Simulation summary

We ran PET-OMAD-S (machine-learned potential) on VMoN₂ [P6̄m2, No. 187] and found that its average volume per atom is 9.1 Å³/atom.

We ran PET-MAD-S 1.6+D3(BJ) (machine-learned potential) on ordered Sb₂Se₁.₅Te₁.₅ [C2/m, No. 12] and found that its average volume per atom is 30.0 Å³/atom.

We ran PET-MAD-S 1.6 (machine-learned potential) on ordered Zr₀.₅Ti₀.₅O₂ [I4₁/a, No. 88] and found that its average volume per atom is 10.7 Å³/atom.

When ordered GaSb₀.₅As₀.₂₅P₀.₂₅ [P4̄2m, No. 111] is calculated with PET-OMat-S (machine-learned potential), the average volume per atom is 26.1 Å³/atom.

We ran MACE-MPA-0 (machine-learned potential) on HfTi₂C₃ [P3̄m1, No. 164] and found that its average volume per atom is 11.0 Å³/atom.

We ran MACE-MPA-0 (machine-learned potential) on ZnSiP₂ (zinc silicon phosphide) [P3m1, No. 156] and found that its average volume per atom is 19.7 Å³/atom.

We ran DFT (PBEsol) on rock-salt LiCl [Fm-3m] and found that its average volume per atom is 16.2 Å³/atom. When it is measured, the volume is 17.00 Å³/atom (diffraction).

When cristobalite-type aluminum phosphate [I4̄, No. 82] is calculated with PBE+D3, the average volume per atom is 14.7 Å³/atom. Experimentally, AlPO4 (P3121) has a volume of 12.86 Å³/atom (diffraction).

When hcp silver [P6₃/mmc, No. 194] is calculated with SCC-DFTB (tight binding), the average volume per atom is 19.3 Å³/atom. As measured, Ag (P63/mmc) has a volume of 17.81 Å³/atom (diffraction).

When BiSbS₃ [R3m, No. 160] is calculated with DFT-LDA, the average volume per atom is 23.8 Å³/atom.

We ran SevenNet-0 (machine-learned potential) on RhRu3 [P-6m2] and found that its average volume per atom is 14.0 Å³/atom.

We ran MACE-MPA-0 (machine-learned potential) on Hf6AgBi2 [P-62m] and found that its average volume per atom is 22.3 Å³/atom.

When ordered RuTa₀.₅Nb₀.₅O₄ [Immm, No. 71] is calculated with MACE-MPA-0 (machine-learned potential), the average volume per atom is 11.7 Å³/atom.

When elpasolite cesium silver indium chloride is calculated with DFT (PBEsol), the average volume per atom is 28.0 Å³/atom. When it is measured, the volume is 28.68 Å³/atom (213 K, diffraction).

We ran PET-OMAD-S (machine-learned potential) on ordered Al₀.₄In₀.₂Ga₀.₄P [Imm2, No. 44] and found that its average volume per atom is 21.2 Å³/atom.

We ran MACE-MPA-0 (machine-learned potential) on TiZr₂NbO₈ [Pmmm, No. 47] and found that its average volume per atom is 12.4 Å³/atom.

When K₂AgTaS₄ [Fddd, No. 70] is calculated with PET-OMat-S (machine-learned potential), the average volume per atom is 29.2 Å³/atom. In experiments on it, the volume is 27.69 Å³/atom (diffraction).

When ZrTiCoSi2 [I-4m2] is calculated with DFT (PBEsol), the average volume per atom is 15.0 Å³/atom.

When ZrTi₂TaVN₅ [Imm2, No. 44] is calculated with PET-OMat-S (machine-learned potential), the average volume per atom is 10.3 Å³/atom.

When Li₃Sb (lithium antimonide) [Immm, No. 71] is calculated with r2SCAN+SOC, the average volume per atom is 17.5 Å³/atom. In experiments on Li3Sb (Fm-3m), the volume is 17.64 Å³/atom (diffraction).

We ran DFT-LDA on PtNiGe₂ [Pmn2₁, No. 31] and found that its average volume per atom is 14.4 Å³/atom.

When HfSnS₄ [Imma, No. 74] is calculated with DFT (PBE), the average volume per atom is 24.1 Å³/atom.

When Ca₄InBi [P4mm, No. 99] is calculated with DFT (PBE), the average volume per atom is 34.3 Å³/atom.

When AlB₃N₂AsP [Cm, No. 8] is calculated with DFT (r2SCAN), the average volume per atom is 14.8 Å³/atom.